[r2SCAN on a learned potential's paths] face-centered cubic platinum, platinum diffusion via vacancies, path: the easiest: E_mig = 1.22 eV
[r2SCAN with HSE06 band edges] MgAl2SiN4 (space group I-42m), Ni on Mg's site: unpaired electron number in the q = +2 state = 2, unpaired electron number in the q = +1 state = 3, unpaired electron number in the q = 0 state = 2, unpaired electron number in the q = -1 state = 1
[r2SCAN+rVV10] Ge4As2Te7 (space group R-3m, #166), (0001)-oriented surface, outermost layer Te, subsurface As: specific surface energy = 0.16 J m-2
[r2SCAN] α-dicobalt silicide, Pd as a dilute alloying solute (remark: it replaces Co; with a chemical potential of 0.0 eV for the replaced atom): solution energy E_sol (elemental solute reference) = 0.14 eV
[r2SCAN] cerium oxytelluride (space group I4/mmm, #139), (101)-oriented surface, outermost layer a half-occupied layer of Te, subsurface O: change in distance of the outermost Te atoms from the slab midplane on relaxation = -0.26 Å
[r2SCAN+rVV10] SrBiS2F (space group P4/nmm), (112) surface, ending in S (out of SrS) over Bi, half a plane of F, S, Sr (out of SrS) and SrS: change in distance of the outermost S atoms from the slab midplane on relaxation = -0.17 Å
[r2SCAN+rVV10] K4OBr2 (space group I4/mmm, #139), (110)-oriented surface, outermost layer a half-occupied layer of K, subsurface K2OBr2, from the bulk band edges: ionization potential = 1.82 eV
[r2SCAN+rVV10 with HSE06 band edges] Na2SiO2(OH)2·4H2O (space group P-1, #2), hydrogen vacancy, 2i site, fractional coordinates 0.28, 0.92, 0.44, growth regime where this defect forms most readily: energy of formation for net charge +1 with the electron chemical potential at the VBM = 0.83 eV, energy of formation for net charge 0 with the electron chemical potential at the VBM = 2.07 eV, energy of formation for net charge -1 with the electron chemical potential at the VBM = 4.15 eV
[r2SCAN] Ba2Pd2Ga3 (space group C2/m), (001) surface, ending in Ga over Ba: workfunction = 2.65 eV
[r2SCAN] Ga2Hf5N3 (space group R-3m), (01-12) surface, ending in Ga over Hf, Hf, N and HfN: specific surface energy = 1.69 J m-2
[r2SCAN+rVV10 with HSE06 band edges] BaCaMgAsP (space group Cmc21), La on Ca's site, in the growth that favours it most (remark: further charges may be stable): energy of formation for net charge +1 with the electron chemical potential at the VBM = -0.68 eV, energy of formation for net charge 0 with the electron chemical potential at the VBM = 0.61 eV
[r2SCAN] Hf5C4N (space group Immm, #71), Sn as a dilute alloying solute (remark: it replaces Hf; with a chemical potential of -2.23 eV for the replaced atom): solution energy E_sol (elemental solute reference) = 3.78 eV
[r2SCAN] YbCuSi (space group P63/mmc, #194): volume per atom = 18.6 Å³ per atom; vs measured: volume 17.60 Å³/atom (diffraction)
[r2SCAN+rVV10] EuIn2P2 (space group P63/mmc, #194), (0001)-oriented surface, outermost layer In, subsurface P: change in distance of the outermost In atoms from the slab midplane on relaxation = 0.08 Å
[r2SCAN with HSE06 band edges] zinc blende ZnS, indium-on-zinc substitution, in the growth regime where the defect forms most readily (remark: further charges may be stable): defect formation energy at mid-gap = 0.18 eV
[r2SCAN with HSE06 band edges] Sr6ZrO8 (space group Fm-3m, #225), oxygen vacancy, 24e site at (0.21, 0, 0), most favorable growth conditions for the defect (remark: further charges may be stable): energy of formation for net charge +2 with the electron chemical potential at the VBM = -6.06 eV, energy of formation for net charge +1 with the electron chemical potential at the VBM = -3.33 eV, energy of formation for net charge 0 with the electron chemical potential at the VBM = 0.85 eV